{"compound": "fluorite-type LaH2", "space_group": "Fm-3m", "method": "r²SCAN", "cell volume per atom [Å³/atom]": 15.2, "observed": "volume 15.17 Å³/atom (diffraction)"}
{"compound": "Ca₂Sb", "space_group": "I4/mmm, #139", "method": "optB86b-vdW", "cell volume per atom [Å³/atom]": 30.8, "observed": "Ca2Sb (I4mm): volume 30.04 Å³/atom (diffraction)"}
{"compound": "Li2IrSi", "space_group": "F-43m", "method": "HSE06", "cell volume per atom [Å³/atom]": 12.0}
{"compound": "ZrNiAl-type YPdAl", "method": "r²SCAN", "cell volume per atom [Å³/atom]": 19.9}
{"compound": "Ca₃Y(BO₃)₃", "space_group": "Cm, #8", "method": "PBEsol", "cell volume per atom [Å³/atom]": 12.0}
{"compound": "Ti₂Se₂S", "space_group": "Immm, #71", "method": "r²SCAN", "cell volume per atom [Å³/atom]": 19.3}
{"compound": "NaLiTiS3", "space_group": "Cm", "method": "r²SCAN+rVV10", "cell volume per atom [Å³/atom]": 18.4}
{"compound": "ZrPI", "space_group": "Pmmn, #59", "method": "rev-vdW-DF2", "cell volume per atom [Å³/atom]": 29.0}
{"compound": "ThZrSn", "space_group": "I4/mmm, #139", "method": "PBE", "cell volume per atom [Å³/atom]": 27.6}
{"compound": "K₂TaSbO₆", "space_group": "R3, #146", "method": "r²SCAN", "cell volume per atom [Å³/atom]": 15.4}
{"compound": "PdGeS", "space_group": "P213", "method": "r²SCAN", "cell volume per atom [Å³/atom]": 17.3}
{"compound": "RaTe₃", "space_group": "P4̄2₁m, #113", "method": "r²SCAN+rVV10", "cell volume per atom [Å³/atom]": 36.8}
{"compound": "Pb₂O(CO₃)", "space_group": "C2/m, #12", "method": "r²SCAN+rVV10", "cell volume per atom [Å³/atom]": 15.2, "observed": "Pb2O(CO3) (P212121): volume 15.43 Å³/atom (diffraction)"}
{"compound": "K₃AlF₆", "space_group": "R3̄, #148", "method": "r²SCAN", "cell volume per atom [Å³/atom]": 15.4}
{"compound": "TlPaO₄", "space_group": "P4/nbm, #125", "method": "PBEsol", "cell volume per atom [Å³/atom]": 13.2}
{"compound": "SrMgSbH", "space_group": "P3m1, #156", "method": "r²SCAN", "cell volume per atom [Å³/atom]": 23.6}
{"compound": "Bi₂CdS₄", "space_group": "Fd3̄m, #227", "method": "PBE", "cell volume per atom [Å³/atom]": 27.6}
{"compound": "MgTiNi₂Sb₂", "space_group": "I4̄2d, #122", "method": "r²SCAN+rVV10", "cell volume per atom [Å³/atom]": 17.4}
{"compound": "Ni3N", "space_group": "R-3c", "method": "r²SCAN", "cell volume per atom [Å³/atom]": 9.7}
{"compound": "KInGeTe₄", "space_group": "I222, #23", "method": "r²SCAN+rVV10", "cell volume per atom [Å³/atom]": 36.7}
{"compound": "KHTe", "space_group": "R3m, #160", "method": "r²SCAN+rVV10", "cell volume per atom [Å³/atom]": 30.0}
{"compound": "Rb₂Zn₁₀P₃I₁₃", "space_group": "Cm, #8", "method": "r²SCAN+rVV10", "cell volume per atom [Å³/atom]": 32.8}
{"compound": "Er2NiGa3", "space_group": "Cm", "method": "r²SCAN", "cell volume per atom [Å³/atom]": 18.4}
{"compound": "LiCu₂AlP₂", "space_group": "P3̄m1, #164", "method": "r²SCAN", "cell volume per atom [Å³/atom]": 14.8}
{"compound": "CaTaO₃(OH)", "space_group": "Pc, #7", "method": "r²SCAN", "cell volume per atom [Å³/atom]": 11.4}
{"compound": "Ti₃B₂C₂", "space_group": "R3̄m, #166", "method": "r²SCAN", "cell volume per atom [Å³/atom]": 9.5}
{"compound": "YAgMgS₃", "space_group": "P3m1, #156", "method": "PBEsol", "cell volume per atom [Å³/atom]": 22.4}
{"compound": "Na₂BeF₄", "space_group": "R3̄, #148", "method": "r²SCAN+rVV10", "cell volume per atom [Å³/atom]": 12.4, "observed": "Na2BeF4 (P21/c): volume 12.51 Å³/atom (diffraction)"}
{"compound": "KTlO", "space_group": "F4̄3m, #216", "method": "r²SCAN+rVV10", "cell volume per atom [Å³/atom]": 23.5, "observed": "KTlO (C2/m): volume 23.41 Å³/atom (diffraction)"}
{"compound": "Rh₄PbBi", "space_group": "F4̄3m, #216", "method": "r²SCAN", "cell volume per atom [Å³/atom]": 17.8}
{"compound": "TlScO₂", "space_group": "R3̄m, #166", "method": "r²SCAN", "cell volume per atom [Å³/atom]": 14.6}
{"compound": "Mn₃SeS₂", "space_group": "I4/mmm, #139", "method": "r²SCAN+rVV10", "cell volume per atom [Å³/atom]": 17.9}